| crystal | symmetry | method | K_0 [GPa] | measured |
|---|---|---|---|---|
| silver cadmium aluminum telluride (AgCd₂AlTe₄) | I-42m, #121 | r2SCAN+rVV10 | 46 | - |
| platinum zinc germanide (Pt₇ZnGe₂) | I4/mmm, #139 | r²SCAN | 210 | - |
| intermetallic Y₂Ru₂Zn | Immm, #71 | r²SCAN | 109 | - |
| calcium tin oxide (CaSnO₃) | P2₁/c, #14 | r²SCAN | 129 | CaSnO3 (Pnma): bulk modulus = 163 GPa (high-pressure diffraction) |
| intermetallic Au₂PdIn | P4/mmm, #123 | r²SCAN | 142 | - |
| scandium aluminum germanide (Sc₂AlGe₂) | P4/mbm, #127 | r²SCAN | 99 | - |
| YRhAl4Ge2 | R-3m | r²SCAN | 97 | - |
| CuInS2 | P3m1 | r²SCAN | 68 | CuInS2 (chalcopyrite, I-42d): bulk modulus = 71.1 GPa |
| CaMg14NiO16 | Pmmm | r2SCAN+U | 163 | - |
| La₂Fe₂Ge₂C | C2/m, #12 | r²SCAN | 81 | - |
| C8H14ClNO | P21 | r2SCAN+rVV10 | 14 | - |
| Sr8N4S | F-43m | r2SCAN+rVV10 | 43 | - |
| C₁₀H₁₄MnN₈O₂ | P-1, #2 | r2SCAN+rVV10 | 15 | - |
| WNiPt3 | C2/c | r²SCAN | 284 | - |
| ScTi4Rh5 | P4/mmm | r²SCAN | 177 | - |
| intermetallic NiPdPtAl | Pmmm, #47 | r²SCAN | 206 | - |